{"formula": "Sb6C5Se5", "sg": "No. 8", "xc": "PBEsol", "cell volume per atom [Å³ per atom]": 21.6}
{"formula": "TaMoN2", "sg": "No. 174", "xc": "PET-OMat-S (machine-learned potential)", "cell volume per atom [Å³ per atom]": 11.2}
{"formula": "Bi6TeSe5", "sg": "No. 156", "case": "(0001)-plane biaxial strain: -1%", "xc": "PET-OMat-S+D3(BJ) (machine-learned potential)", "cell volume per atom [Å³ per atom]": 29.7}
{"formula": "Ba3In2O6", "sg": "No. 139", "case": "(100)-plane biaxial strain: -1.6%", "xc": "PBEsol", "cell volume per atom [Å³ per atom]": 17.1, "measured": "unstrained Ba3In2O6 (I4/mmm): volume 17.29 Å³/atom (diffraction)"}
{"formula": "Ag2PbBiI", "sg": "No. 156", "xc": "rev-vdW-DF2", "cell volume per atom [Å³ per atom]": 31.1}
{"formula": "MgZn5O6", "sg": "No. 8", "case": "uniaxial [100] strain of -1%", "xc": "MACE-MPA-0 (machine-learned potential)", "cell volume per atom [Å³ per atom]": 12.3}
{"formula": "NbP", "sg": "No. 225", "xc": "PBE", "cell volume per atom [Å³ per atom]": 16.3}
{"formula": "AlB3N4", "sg": "No. 44", "case": "at 1.5 GPa", "xc": "r2SCAN+D4", "cell volume per atom [Å³ per atom]": 9.5}